{"formula": "Cs2PbCl2At2", "sg": "I4/mmm", "xc": "r²SCAN", "mass density [g/cc]": 5.013, "mean NN distance [Å]": 3.245, "lattice constant a [Å]": 5.725, "unit cell dimension c [Å]": 19.48, "mean Pb-site bond distance (CN = 4) [Å]": 2.863}
{"formula": "AlLa3Mg2O8", "sg": "No. 38", "xc": "r²SCAN", "mass density [g/cc]": 5.692, "mean NN distance [Å]": 1.986, "lattice constant a [Å]": 5.505, "unit-cell edge length b [Å]": 5.474, "unit cell dimension c [Å]": 12.01, "mean Al-site bond distance (CN = 5) [Å]": 2.099}
{"formula": "InCoFe", "sg": "No. 107", "xc": "PBEsol", "mass density [g/cc]": 9.207, "mean NN distance [Å]": 2.519, "lattice constant a [Å]": 2.998, "unit cell dimension c [Å]": 9.212, "mean In-site bond distance (CN = 14) [Å]": 2.829}
{"formula": "Cu4LiCo7", "sg": "No. 25", "xc": "PBEsol", "mass density [g/cc]": 8.646, "mean NN distance [Å]": 2.416, "lattice constant a [Å]": 2.462, "unit-cell edge length b [Å]": 7.460, "unit cell dimension c [Å]": 7.043, "mean Co-site bond distance (CN = 12) [Å]": 2.468}
{"formula": "In3Al3N4As2", "sg": "P3m1", "xc": "r²SCAN", "mass density [g/cc]": 5.257, "mean NN distance [Å]": 2.106, "lattice constant a [Å]": 3.314, "unit cell dimension c [Å]": 20.97, "mean N-site bond distance (CN = 4) [Å]": 2.075}
{"formula": "YCrRh6", "sg": "P4/mmm", "xc": "PBEsol", "mass density [g/cc]": 10.94, "mean NN distance [Å]": 2.628, "lattice constant a [Å]": 3.847, "unit cell dimension c [Å]": 7.778, "mean Rh-site bond distance (CN = 12) [Å]": 2.732}
{"formula": "AgKRbSb", "sg": "No. 187", "xc": "r²SCAN", "mass density [g/cc]": 4.244, "mean NN distance [Å]": 3.261, "lattice constant a [Å]": 5.152, "unit cell dimension c [Å]": 12.06, "mean Ag-site bond distance (CN = 3) [Å]": 2.975}
{"formula": "Sn3Fe3Co2", "sg": "No. 47", "xc": "PBEsol", "mass density [g/cc]": 9.592, "mean NN distance [Å]": 2.553, "lattice constant a [Å]": 3.124, "unit-cell edge length b [Å]": 4.161, "unit cell dimension c [Å]": 8.543, "mean Co-site bond distance (CN = 12) [Å]": 2.745}
{"formula": "ZnGeP2", "sg": "No. 31", "experimental value": "ZnGeP2 (chalcopyrite, I-42d): density = 4.17 g/cm³", "xc": "HSE06", "mass density [g/cc]": 4.100, "mean NN distance [Å]": 2.298}
{"formula": "AgZnTaO4", "sg": "I-4", "xc": "HSE06", "mass density [g/cc]": 5.824, "mean NN distance [Å]": 1.947, "lattice constant a [Å]": 5.238, "unit cell dimension c [Å]": 8.693, "mean Ta-site bond distance (CN = 4) [Å]": 1.852}
{"formula": "Sc2GeSe", "sg": "Cmcm", "xc": "r²SCAN", "mass density [g/cc]": 5.064, "mean NN distance [Å]": 2.713, "lattice constant a [Å]": 3.893, "unit-cell edge length b [Å]": 21.21, "unit cell dimension c [Å]": 3.837, "mean Ge-site bond distance (CN = 9) [Å]": 2.804}
{"formula": "GaCuSb", "sg": "No. 107", "xc": "r²SCAN+D3(BJ)", "mass density [g/cc]": 7.589, "mean NN distance [Å]": 2.696, "lattice constant a [Å]": 3.026, "unit cell dimension c [Å]": 12.18, "mean Ga-site bond distance (CN = 13) [Å]": 3.048}
{"formula": "Pb5Sn2Se7", "sg": "Immm", "case": "Immm order with 48% unlike pairs", "xc": "r²SCAN", "mass density [g/cc]": 7.500, "mean NN distance [Å]": 3.047, "lattice constant a [Å]": 4.337, "unit-cell edge length b [Å]": 6.138, "unit cell dimension c [Å]": 30.38}
{"formula": "ordered Sr0.5Ca0.5As2O4", "sg": "No. 8", "xc": "r²SCAN+D3(BJ)", "mass density [g/cc]": 4.113, "mean NN distance [Å]": 1.861, "lattice constant a [Å]": 18.08, "unit-cell edge length b [Å]": 4.068, "unit cell dimension c [Å]": 6.187, "lattice angle β of the conventional cell [deg]": 99.70}
{"formula": "PdZrSi", "sg": "No. 186", "xc": "r²SCAN", "mass density [g/cc]": 7.310, "mean NN distance [Å]": 2.587, "lattice constant a [Å]": 4.222, "unit cell dimension c [Å]": 6.642, "shortest Pd nearest-neighbor distance [Å]": 2.516}
{"formula": "Li2Ge2S3", "sg": "No. 12", "xc": "HSE06", "mass density [g/cc]": 2.940, "mean NN distance [Å]": 2.350, "lattice constant a [Å]": 12.83, "unit-cell edge length b [Å]": 3.944, "unit cell dimension c [Å]": 6.344, "lattice angle β of the conventional cell [deg]": 116.1}
{"formula": "ordered MgSnS1.5Se0.5", "sg": "No. 166", "xc": "r²SCAN", "mass density [g/cc]": 4.397, "mean NN distance [Å]": 2.759, "lattice constant a [Å]": 3.910, "unit cell dimension c [Å]": 39.45, "mean Mg-site bond distance (CN = 6) [Å]": 2.673}
{"formula": "Ti3Sn5", "sg": "Pmmm", "xc": "PBEsol", "mass density [g/cc]": 7.452, "mean NN distance [Å]": 2.862, "lattice constant a [Å]": 3.971, "unit-cell edge length b [Å]": 4.028, "unit cell dimension c [Å]": 10.27, "mean Sn-site bond distance (CN = 12) [Å]": 3.128}
{"formula": "RhPt7", "sg": "Fm-3m", "xc": "PBEsol", "mass density [g/cc]": 20.56, "mean NN distance [Å]": 2.757, "lattice constant a [Å]": 7.799, "mean Pt-site bond distance (CN = 12) [Å]": 2.757}
{"formula": "Sc2Rb2Sb2S", "sg": "No. 139", "xc": "r²SCAN", "mass density [g/cc]": 3.933, "mean NN distance [Å]": 2.908, "lattice constant a [Å]": 4.951, "unit cell dimension c [Å]": 18.48, "mean Sb-site bond distance (CN = 4) [Å]": 3.129}
{"formula": "NaP3", "sg": "No. 12", "xc": "PBEsol", "mass density [g/cc]": 1.636, "mean NN distance [Å]": 2.237, "lattice constant a [Å]": 9.457, "unit-cell edge length b [Å]": 4.526, "mean first-shell distance ⟨R⟩ for the P site [Å]": 1.985}
{"formula": "CrW3O12", "sg": "No. 107", "xc": "r²SCAN", "mass density [g/cc]": 6.019, "mean NN distance [Å]": 1.779, "lattice constant a [Å]": 7.389, "unit cell dimension c [Å]": 8.038, "mean Cr-site bond distance (CN = 5) [Å]": 1.781}
{"formula": "LuKS2", "sg": "No. 166", "experimental value": "a = 3.949 Å (X-ray diffraction)", "xc": "PBEsol", "mass density [g/cc]": 4.824, "mean NN distance [Å]": 2.794, "lattice constant a [Å]": 3.909, "unit cell dimension c [Å]": 21.71, "mean Lu-site bond distance (CN = 6) [Å]": 2.682}
{"formula": "Ag4FeSc5", "sg": "No. 123", "xc": "r²SCAN", "mass density [g/cc]": 6.279, "mean NN distance [Å]": 2.879, "lattice constant a [Å]": 3.277, "unit cell dimension c [Å]": 17.54, "mean Fe-site bond distance (CN = 8) [Å]": 2.741}